{"compound": "(22-1)-oriented Ba8IrO2 surface", "space_group": "C2/m", "method": "r2SCAN+rVV10", "surface energy [J/m2]": 0.4}
{"compound": "MgBeTe2", "space_group": "I-42d", "system": "H interstitial", "method": "the study of a defect (r2SCAN+rVV10, against HSE06's band edges)", "formation energy of the defect with the Fermi level at mid-gap, under growth conditions that favour it [eV]": 1.53}
{"compound": "(10-10)-oriented Ba2Zn6Ge3 surface", "space_group": "P-62m", "method": "RPBE", "adsorption energy of atomic nitrogen at the GGA-RPBE level [eV]": 0.36}
{"compound": "NaSmTe2", "space_group": "R-3m", "method": "r2SCAN+rVV10", "compression modulus [GPa]": 33}
{"compound": "CdC6O4N2H2", "space_group": "P21/c", "method": "hybrid DFT (HSE06)", "computed lowest direct bandgap [eV]": 3.76}
{"compound": "Zr3PbC2", "space_group": "P6_3/mmc", "method": "DFT (r2SCAN)", "ΔE_f [eV per atom]": -0.9}
{"compound": "GaAl3N4", "space_group": "Pm", "method": "DFT (r2SCAN)", "cell volume per atom [A^3/atom]": 11}
{"compound": "AgCd2GaS4", "space_group": "I-42m", "method": "DD-RSH-CAM with spin-orbit coupling", "computed E_g^dir − E_g (DD-RSH-CAM) [eV]": 0.00}
{"compound": "HoMoC2", "space_group": "Pnma", "system": "(001) surface", "method": "DFT (r2SCAN)", "E_ads of OH (r2SCAN) [eV]": -1.97}
{"compound": "Ti2Ge3Si", "space_group": "C222_1", "system": "B interstitial", "method": "DFT (r2SCAN)", "single-atom boron binding energy in the host [eV]": -1.62, "ΔV_rel(B_i) [Å³]": 5.9, "change in total magnetic moment of the cell on adding one B atom [μ_B]": 0.00}
{"compound": "(211)-oriented La7YAl8O24 surface", "space_group": "Pm-3m", "method": "DFT (r2SCAN)", "surface energy [J/m2]": 2.1}
{"compound": "Cs3BP2", "space_group": "C2/c", "method": "DFT (r2SCAN)", "cell volume per atom [A^3/atom]": 37, "experiment": "volume 36.78 Å³/atom (diffraction)"}
{"compound": "Y2MnS4", "space_group": "Cmc21", "method": "hybrid DFT (HSE06)", "computed lowest direct bandgap [eV]": 2.18}
{"compound": "Li4Ba3Bi4", "space_group": "Immm", "method": "DFT (r2SCAN)", "cell volume per atom [A^3/atom]": 31}
{"compound": "ZrMnPt6", "space_group": "P4/mmm", "method": "DFT (r2SCAN)", "compression modulus [GPa]": 231}
{"compound": "Ni3Fe4(PO4)6", "space_group": "P-1", "system": "neutral O-site vacancy", "method": "r2SCAN+U", "net magnetic moment of the vacancy supercell relative to the pristine supercell [μ_B]": 0.00}
{"compound": "(112)-oriented Pt8Te surface", "space_group": "I4/mmm", "method": "DFT (r2SCAN)", "DFT-r2SCAN adsorption energy of atomic hydrogen [eV]": -0.57, "E_ads of OOH (r2SCAN) [eV]": 3.676, "ΔE(H*) − ΔE(OOH*) computed with r2SCAN [eV]": -4.25}
{"compound": "wolframite-type magnesium tungsten oxide", "space_group": "P2/c", "system": "ion: H, by: interstitial, directions: 3", "method": "HSE06 (on a learned potential's structures, which DFT didn't relax again where its forces were small, with any size correction from that potential's own relaxations, and in HSE06's lattice)", "energy barrier for interstitial hydrogen migration in three dimensions with the HSE06 hybrid functional [eV]": 1.271}
{"compound": "Sr3Ge2B6O16", "space_group": "P-1", "method": "hybrid DFT (HSE06)", "computed lowest direct bandgap [eV]": 6.74}
{"compound": "alpha-WB", "space_group": "I41/amd", "system": "(105) surface", "method": "DFT (r2SCAN)", "work function φ [eV]": 5.0}
{"compound": "LuAuO2", "space_group": "R-3m", "method": "DFT (r2SCAN)", "magnetic moment [μB/atom]": 0.0}
{"compound": "(011)-oriented Y2NbCo2 surface", "space_group": "Immm", "method": "DFT (r2SCAN)", "work function φ [eV]": 3.2}
{"compound": "barium metavanadate", "space_group": "C222", "method": "r2SCAN+rVV10", "ΔE_f [eV per atom]": -2.9, "experiment": "formation enthalpy -2282 kJ/mol (298 K)"}
{"compound": "Li5Fe7O12", "space_group": "C2", "method": "r2SCAN+U", "free energy of adsorption ΔG_ads of OH [eV]": 0.33, "oxygen evolution overpotential η [V]": 0.79, "ΔG_O* − ΔG_OH* [eV]": 2.02, "distance of the descriptor ΔG(*O) − ΔG(*OH) from 1.6 eV [eV]": 0.42}
{"compound": "(21-30)-oriented 2H-silicon surface", "method": "DFT (r2SCAN)", "ionization potential [eV]": 5.1, "experiment": "Si (Fd-3m): ionisation energy 5.1 eV (photothreshold)"}
{"compound": "TiPtSi", "space_group": "Pnma", "system": "N interstitial", "method": "DFT (r2SCAN)", "single-atom nitrogen binding energy in the host [eV]": -0.51, "ΔV_rel(N_i) [Å³]": 9.0, "change in total magnetic moment of the cell on adding one N atom [μ_B]": 0.00}
{"compound": "(103)-oriented V3Mn2Ru surface", "space_group": "P4/mmm", "method": "DFT (r2SCAN)", "work function φ [eV]": 4.5}
{"compound": "DyAlO3", "space_group": "Pnma", "method": "G₀W₀@r2SCAN", "remark": "4f levels left out", "computed G0W0 band gap [eV]": 8.56}
{"compound": "(302)-oriented BaGd2O4 surface", "space_group": "Pnma", "method": "DFT (r2SCAN)", "surface energy [J/m2]": 1.0}
{"compound": "Nb2OsB2", "space_group": "P4/mnc", "system": "(212) surface", "method": "DFT (r2SCAN)", "surface energy [J/m2]": 2.9}
{"compound": "sylvanite (AgAuTe4)", "system": "neutral Ag-site vacancy", "method": "r2SCAN+rVV10", "net magnetic moment of the vacancy supercell relative to the pristine supercell [μ_B]": 0.00}
{"compound": "Ga7AlO12", "space_group": "P-1", "method": "r2SCANh", "ΔE_f [eV per atom]": -2.3}